First-principles data

| Formula | Symmetry | System | Theory | Remark | Result | experiment |
|---|---|---|---|---|---|---|
| Ba2HfZrO6 | P4/mmm | - | SevenNet-0 (machine-learned potential) | - | shear modulus (Hill average) 92.58 GPa; Young's modulus (Hill average) 232.2 GPa; elastic constant C11 296.1 GPa; elastic constant C12 88.09 GPa; elastic constant C13 87.85 GPa; elastic constant C33 295.1 GPa | - |
| MgCoO2 | Pmn21 | - | GGA-PBEsol | not the ground state | shear modulus (Hill average) 28.15 GPa; Young's modulus (Hill average) 78.44 GPa; highest zone-centre vibration of the computed cell 575.6 cm⁻¹; largest spin moment on one atom 2.318 μB | - |
| Sr4AsNbO8 | C2/m | - | SevenNet-l3i5 (machine-learned potential) | - | shear modulus (Hill average) 48.38 GPa; Young's modulus (Hill average) 123.8 GPa | - |
| ZrHfN2 | P4/mmm | - | MACE-MPA-0 (machine-learned potential) | - | shear modulus (Hill average) 124.4 GPa; Young's modulus (Hill average) 322.9 GPa; elastic constant C11 418.9 GPa; elastic constant C12 224.8 GPa; elastic constant C13 151.0 GPa; elastic constant C33 507.9 GPa | - |
| wurtzite gallium(III) phosphide | P6_3mc | keeping the AlP lattice | GFN1-xTB (tight binding) | - | shear modulus (Hill average) 40.46 GPa; Young's modulus (Hill average) 104.6 GPa; elastic constant C11 145.0 GPa; elastic constant C12 61.30 GPa; elastic constant C13 43.96 GPa; elastic constant C33 167.3 GPa | unstrained GaP (F-43m): shear modulus = 56 GPa (polycrystal, 298 K); unstrained GaP (zincblende, F-43m): Young's modulus = 142.9 GPa (isotropic polycrystal average) |
| ZnGeN2 | P3m1 | - | GGA-PBEsol | - | shear modulus (Hill average) 80.13 GPa; Young's modulus (Hill average) 206.2 GPa; elastic constant C11 273.0 GPa; elastic constant C12 118.3 GPa; elastic constant C13 82.06 GPa; elastic constant C33 339.7 GPa | - |
| SnGeSi2O8 | P2/m | - | SevenNet-0 (machine-learned potential) | - | shear modulus (Hill average) 134.7 GPa; Young's modulus (Hill average) 341.5 GPa; Poisson's ratio (Hill average) 0.268; longitudinal speed of sound in a polycrystal 8.839 km/s; transverse speed of sound in a polycrystal 4.975 km/s; elastic Debye temperature 776.7 K | - |
| α-tantalum metal | - | - | EAM (force field) | - | shear modulus (Hill average) 68.18 GPa; Young's modulus (Hill average) 182.9 GPa; elastic constant C11 261.0 GPa; elastic constant C12 158.1 GPa; elastic constant C44 82.33 GPa | shear modulus = 69 GPa (bcc (A2)), Young's modulus = 185.7 GPa (bcc), C11 = 266 GPa (bcc), C12 = 154.5 GPa (bcc, 298 K), C44 = 82.47 GPa (single crystal, 298 K, ultrasonic pulse superposition) |
| 2H-tungsten diselenide | - | - | optB88-vdW | - | shear modulus (Hill average) 32.57 GPa; Young's modulus (Hill average) 79.51 GPa; elastic constant C11 180.9 GPa; elastic constant C12 38.46 GPa; elastic constant C13 10.67 GPa | WSe2 (P63/mmc): Young's modulus = 258.6 GPa (monolayer) |
| InAlAsSb | Pmm2 | keeping the GaAlAsSb lattice | PET-OMat-S (machine-learned potential) | - | shear modulus (Hill average) 24.56 GPa; Young's modulus (Hill average) 66.50 GPa | - |
| cubic perovskite GeTiO3 | - | - | GGA-PBE | - | shear modulus (Hill average) 82.77 GPa; Young's modulus (Hill average) 215.3 GPa; elastic constant C11 307.8 GPa; elastic constant C12 116.3 GPa; elastic constant C44 75.11 GPa | - |
| Zr3Mo3C2N4 | P-3m1 | - | PET-MAD-S 1.6 (machine-learned potential) | - | shear modulus (Hill average) 129.2 GPa; Young's modulus (Hill average) 331.1 GPa; elastic constant C11 381.0 GPa; elastic constant C12 136.2 GPa; elastic constant C13 183.6 GPa; elastic constant C33 563.4 GPa | - |
| cubic lead titanium oxide | - | optimization started from an orthorhombic Pmmm cell | GGA-PBEsol | - | shear modulus (Hill average) 98.75 GPa; Young's modulus (Hill average) 252.5 GPa; energy relative to the P4mm structure 15.94 meV/atom; Poisson's ratio (Hill average) 0.278; longitudinal speed of sound in a polycrystal 6.208 km/s; transverse speed of sound in a polycrystal 3.440 km/s | PbTiO3 (P4mm): Young's modulus = 81 GPa (298 K); PbTiO3 (tetragonal perovskite, P4mm): Poisson's ratio = 0.2 |
| bismuth | Pm-3m | P = 10 GPa | PET-OMAD-S (machine-learned potential) | - | shear modulus (Hill average) 24.78 GPa; Young's modulus (Hill average) 68.59 GPa; elastic constant C11 241.2 GPa; elastic constant C12 27.22 GPa; elastic constant C44 3.02 GPa | Bi (R-3m) at ambient pressure: Young's modulus = 31.4 GPa (293 K); Bi (rhombohedral, R-3m) at ambient pressure: shear modulus = 12.4 GPa |
| TaNbRu5Rh | Pmm2 | - | PET-OMat-S (machine-learned potential) | - | shear modulus (Hill average) 114.0 GPa; Young's modulus (Hill average) 297.1 GPa | - |
| potassium bromide | Fm-3m | keeping the KI lattice | SevenNet-0+D3(BJ) (machine-learned potential) | - | shear modulus (Hill average) 2.14 GPa; Young's modulus (Hill average) 5.67 GPa; elastic constant C11 9.40 GPa; elastic constant C12 3.51 GPa; elastic constant C44 1.72 GPa; Poisson's ratio (Hill average) 0.327 | unstrained KBr (cubic, Fm-3m): Young's modulus = 26.9 GPa (single crystal); unstrained KBr (rock salt, Fm-3m): shear modulus = 7.9 GPa (single crystal, 300 K, Hill average of single-crystal constants, ultrasonic pulse), Poisson's ratio = 0.276 (single crystal, 300 K, Hill average of single-crystal constants, ultrasonic pulse) |